Calculated properties

Task: estimate the HSE06 result for Al3CuTi2 in Pm (remark: without LO-TO splitting).
Answer: highest Γ-point phonon frequency 384 1/cm

Q: What does HSE06 give for CuFe2RuSi4Sr2 in C222 (remark: doubtful)?
A: The formation energy is -0.39 eV atom⁻¹.

Q: What does CHGNet 0.3.0 (machine-learned potential) give for CGaNb2 MAX phase?
A: The frequency of the lowest Γ-point optical mode (negative values denote imaginary frequencies) is 24.48 1/cm.

Task: estimate the MACE-MPA-0 (machine-learned potential) result for Al3CuLu2 in P3m1 (remark: without LO-TO splitting).
Answer: highest Γ-point phonon frequency 358 1/cm

Q: What does HSE06 give for CaCuO2 in P4/mmm (+2% biaxial strain in the (100) plane)?
A: The frequency of the lowest Γ-point optical mode (negative values denote imaginary frequencies) is 127.2 1/cm.

Q: What does PBEsol give for AsIn6P3Sb2 in P3m1?
A: The formation energy is -0.12 eV atom⁻¹.

Q: What does PBEsol give for AgAu in P4/nmm (lattice parameters set to AgIn values)?
A: The density of states within about 0.2 eV of the Fermi energy is 0.316 states/eV per atom, the directionally averaged bare plasma frequency is 7.773 eV, the unscreened plasma energy in the basal plane is 8.019 eV, the unscreened plasma frequency along c is 7.257 eV, the mean ρ_0 × λ over crystal directions is 10.21 10⁻¹⁶ Ω m² and the in-plane ρλ product is 9.578 10⁻¹⁶ Ω m².
When Au0.5Ag0.5 (alloy, Fm-3m) is measured, the plasma energy is 9.02 eV (film, Drude term of a Drude plus two-critical-point model).

Task: estimate the r²SCAN+D3(BJ)-ATM result for BrCl2GaRb in P1.
Answer: orientationally averaged electronic relative permittivity ε_r,∞ 2.635 and n_∞ (orientational average) 1.623

Task: estimate the DD-r²SCANH result for Cl3GeNa in R3c (biaxial ε_∥ = +1.5%, (0001) plane).
Answer: calculated band gap 6.61 eV

Q: What does PBEsol give for Al2Sc3Zn in P4/mmm?
A: The compression modulus is 83 GPa.

Task: estimate the HSE06 result for ordered AgGaS1.5Se0.5 in C2.
Answer: formation energy -0.62 eV atom⁻¹

Task: estimate the PBEsol result for CdMg2SeTe2 in Cmc21.
Answer: static ε_r 8.8

Task: estimate the PBEsol result for zinc blende BrCu (under 2 GPa pressure) (remark: without LO-TO splitting).
Answer: highest Γ-point phonon frequency 161 1/cm
As measured, BrCu (F-43m) at ambient pressure has a highest zone-centre phonon of 135 cm⁻¹ (77 K, inelastic neutron scattering).

Task: estimate the AM05 result for AgGaMg2Te4 in I-42m (uniaxial strain ∥ [001]: +1.5%).
Answer: frequency of the lowest Γ-point optical mode (negative values denote imaginary frequencies) 43.60 1/cm

Task: estimate the HSE06 result for Al3Ga2InN6 in P3m1.
Answer: calculated lowest direct band-gap energy E_dir 2.610 eV

Task: estimate the TPSS result for CuRu2Sc3 in P4/mmm (lattice parameters set to Ti3Ru2Cu values).
Answer: calculated band gap 0.00 eV